Calculated properties

At the N12 level, ScTiP2 (#166) (remark: without LO-TO splitting) shows a top zone-centre optical mode of 405 1/cm.
According to MACE-MPA-0 (machine-learned potential), Zr2ScCo3 (#71) (remark: without LO-TO splitting) has a top zone-centre optical mode of 243 1/cm.
According to vdW-DF-cx, GeHfO3 (R3m) (remark: without LO-TO splitting) has a top zone-centre optical mode of 649 1/cm.
According to SevenNet-0 (machine-learned potential), BiAlF6 (#148) (remark: without LO-TO splitting) has a top zone-centre optical mode of 559 1/cm.
According to PBEsol, HfCo3 (#221) (remark: without LO-TO splitting) has a top zone-centre optical mode of 247 1/cm.
According to optB88-vdW, tin ditelluride (#164) (remark: without LO-TO splitting) has a top zone-centre optical mode of 129 1/cm.
According to rVV10, carbon diselenide (#136) (under 3 GPa) (remark: without LO-TO splitting) has a top zone-centre optical mode of 1239 1/cm.
According to r2SCAN+D3(BJ), carbon dioxide (#136) (under 4 GPa) (remark: without LO-TO splitting) has a top zone-centre optical mode of 2380 1/cm. Experiment gives CO2 (alpha-CO2 (cubic), Pa-3) a highest zone-centre phonon of 2344 cm⁻¹ (film, 65 K, infrared transmission spectroscopy).
According to SevenNet-0 (machine-learned potential), V3Nb3Ge2Si (#189) (remark: without LO-TO splitting) has a top zone-centre optical mode of 421 1/cm.
According to PET-OMat-S (machine-learned potential), Mg3YLu2Rh2Au (#38) (remark: without LO-TO splitting) has a top zone-centre optical mode of 290 1/cm.
At the PBEsol level, mercury tetraborate (#63) (remark: without LO-TO splitting) shows a top zone-centre optical mode of 1184 1/cm.
At the PET-OMat-S+D3(BJ) (machine-learned potential) level, ordered Cd0.5Zn0.5Se (#156) ((0001)-plane biaxial strain: -1.2%) (remark: without LO-TO splitting) shows a top zone-centre optical mode of 216 1/cm.
According to MACE-MPA-0 (machine-learned potential), TlPtF3 (#221) (remark: without LO-TO splitting) has a top zone-centre optical mode of 428 1/cm.
According to MACE-MPA-0 (machine-learned potential), Cd2SnMg2Se5 (I4mm) (remark: without LO-TO splitting) has a top zone-centre optical mode of 215 1/cm.
According to MACE-MPA-0 (machine-learned potential), Ta3Co2Cu (#123) (remark: without LO-TO splitting) has a top zone-centre optical mode of 207 1/cm.
At the PET-OMAD-S (machine-learned potential) level, Ga5P2As2Sb (#160) (remark: without LO-TO splitting) shows a top zone-centre optical mode of 352 1/cm.
According to WC, Rb2AgAuH6 (#139) (remark: without LO-TO splitting) has a top zone-centre optical mode of 1829 1/cm.
At the PET-MAD-S 1.6 (machine-learned potential) level, Sr2Zn4GeSi3 (#115) (remark: without LO-TO splitting) shows a top zone-centre optical mode of 341 1/cm.
At the PBEsol level, Ga4BP5 (#119) (remark: without LO-TO splitting) shows a top zone-centre optical mode of 628 1/cm.
At the SevenNet-l3i5 (machine-learned potential) level, Mo2CoAg (Pmm2) (remark: without LO-TO splitting) shows a top zone-centre optical mode of 229 1/cm.
At the GFN1-xTB (tight binding) level, B3AlNAs3 (#156) (remark: without LO-TO splitting) shows a top zone-centre optical mode of 833 1/cm.
According to PET-OMat-S (machine-learned potential), MgZn2SeTe2 (#156) (remark: without LO-TO splitting) has a top zone-centre optical mode of 297 1/cm.
According to rVV10, C10H6Tl2F4N4 (#12) (remark: without LO-TO splitting) has a top zone-centre optical mode of 3239 1/cm.
At the PBEsol level, Cu2CoAl4 (#123) (remark: without LO-TO splitting) shows a top zone-centre optical mode of 355 1/cm.